| compound | space group | system | observed | functional | remark | result |
|---|---|---|---|---|---|---|
| CsNa2H3 | Immm | - | - | BLYP+SOC | doubtful: it includes the strain energy of another functional's geometry | formation energy -0.23 eV/atom |
| Pb7S4Se3 | P1 | As_Se (site 2 of 3), 1 of 6 replaced | - | r2SCAN+rVV10 | - | calculated gap between filled and empty levels 0.000 eV |
| Ti3AsSe3 | P6_3/m | (0001) facet, 3.5 Å thin film | - | PBEsol | - | electron affinity 4.71 eV |
| Ba2CdZnO2S2 | P3m1 | (11-20) surface, 6.1 Å film | - | HISS | - | ionization energy 5.60 eV |
| Ca3Pt2Ga9 | C2/m | neutral Ca-on-Pt antisite, 28-atom cell | - | LDA | - | density of states within about 0.4 eV of the Fermi level 0.293 states/eV per atom |
| CaYAgAl | F-43m | - | - | r2SCAN | - | lattice constant a 7.322 Å; density 4.464 g/cm³; mean distance to the nearest neighbour 3.171 Å; shortest distance between two atoms 3.171 Å |
| laurionite-type BaHOI | - | Y_Ba, 1 of 8 replaced | - | vdW-DF-C09 | doubtful: differences from other cells or methods may come from unequal k-meshes, smearings or other settings | largest spin moment on one atom 0.610 μB |
| NbVO5 | P2_1/m | (010) facet, 7.4 Å thin film | - | CHGNet 0.3.0 (machine-learned potential) | - | surface energy 0.34 J/m2 |
| RhCo2Al4 | R-3m | - | - | PBEsol | - | elastic constant C33 281.5 GPa; elastic constant C44 78.66 GPa; Poisson's ratio (Hill average) 0.264; longitudinal speed of sound in a polycrystal 6.903 km/s; transverse speed of sound in a polycrystal 3.908 km/s; elastic Debye temperature 547.0 K |
| LaIr4B4 | P4_2/n | - | volume = 12.99 Å³/atom (diffraction) | PBEsol | - | volume 12.9 Å³/atom |
| nickel monoboride (NiB) | I4_1/amd | (110) facet, 6.2 Å thin film | - | PBEsol+DMFT | - | largest lasting moment of a d shell in the paramagnet 0.058 μB; largest instantaneous moment of a d shell 1.073 μB; mass enhancement of the quasiparticles 1.204 |
| Cd4ZnS4Te | R3m | (11-20) facet, 8.3 Å thin film | - | HSE06 | - | calculated band gap 2.27 eV |
| Y5CuGa4 | P4/mmm | (101) surface, 6.8 Å film | - | PBEsol | - | density of states within about 0.2 eV of the Fermi level 0.862 states/eV per atom |
| RuCo2Cu | I-4m2 | (100) facet, 3.5 Å thin film | - | HSE06 | - | net magnetic moment 1.56 μB/atom |
| A15 Cr3Ge | - | - | - | HSEsol | - | density of states within about 0.4 eV of the Fermi level 0.506 states/eV per atom |
| SrCaMg2Hg4Al4 | C2/m | - | - | PET-MAD-S 1.6 (machine-learned potential) | - | shear modulus (Hill average) 24.83 GPa; Young's modulus (Hill average) 65.08 GPa; highest zone-centre vibration of the computed cell 296.7 cm⁻¹; energy of mixing from CaMgHg2Al2 and SrMgHg2Al2 in the P-3m1 structure 6.035 meV/atom; Poisson's ratio (Hill average) 0.310; longitudinal speed of sound in a polycrystal 3.663 km/s |
| silicon disulfide (SiS2) | P2_1/c | Mo_Si, 1 of 12 replaced | - | LDA | - | calculated gap between filled and empty levels 0.000 eV |
| LaAl3O6 | C2/c | Hf_La, 1 of 4 replaced | - | vdW-DF-cx | doubtful: the moment doesn't fit the electron count, so bands are partly filled on this k-mesh | calculated widest gap near the Fermi level 3.652 eV; calculated gap between filled and empty levels 0.000 eV |
| NbMnNiGa | F-43m | - | - | HSE12 | - | calculated band gap 0.00 eV |
| Hf2V3Rh | R-3m | - | - | MVS | doubtful: the average over energy may be far from the value at the Fermi level itself, and can even change the other way | density of states within about 0.4 eV of the Fermi level 0.735 states/eV per atom |
| TaCoNiSi3 | R3m | - | - | PBEsol | without LO-TO splitting | highest zone-center phonon frequency 376 cm-1 |
| AgCuZn2 | R-3m | (11-20) facet, 4.1 Å thin film | - | SOGGA | doubtful: it includes the strain energy of another functional's geometry | surface energy 1.40 J/m2 |
| Na2UO3 | C2/m | (010) surface, 5.1 Å film | - | r2SCAN | - | surface energy 1.22 J/m2 |
| ScZrRuAg | P4mm | neutral Sc_Zr, 32 atoms per supercell, pure elements as reference | - | PBEsol | - | formation energy -0.38 eV |
| CaSn2Bi2 | Cmcm | neutral Bi vacancy (next to 4 Bi, 4 Ca and 4 Sn), 30-atom cell, from the pure elements | - | r2SCAN | - | formation energy 0.76 eV |
| Sc4RhPd2Ga | R-3m | Ag_Pd, 1 of 8 replaced | - | PBEsol | - | density of states within about 0.4 eV of the Fermi level 0.640 states/eV per atom |
| NbCoAl | Amm2 | neutral v_Nb (next to 5 Al, 7 Co and 4 Nb), 36 atoms per supercell, pure elements as reference | - | vdW-DF-C09 | doubtful: it includes the strain energy of another functional's geometry | formation energy 3.17 eV |
| MgSc4PtCu2 | R-3m | (10-10) facet, 6.7 Å thin film | - | WC | - | density of states within about 0.2 eV of the Fermi level 0.932 states/eV per atom |
| Ag2CrO2 | P-3m1 | neutral v_O, supercell of 35 atoms | - | r2SCAN | - | density of states within about 0.4 eV of the Fermi level 0.297 states/eV per atom; spin polarisation near the Fermi level 77.99 %; net spin moment of the cell 20.92 μB; largest spin moment on one atom 2.549 μB |
| RbLaSe2 | R-3m | (11-20) facet, 8.8 Å thin film | - | PBEsol | - | electron affinity 2.15 eV |
| TiRuFeGe | F-43m | (110) facet, 6.2 Å thin film | - | PBEsol | - | calculated band gap 0.00 eV |
| CdSnPAs | I2_12_12_1 | - | - | PBEsol | - | formation energy -0.09 eV/atom |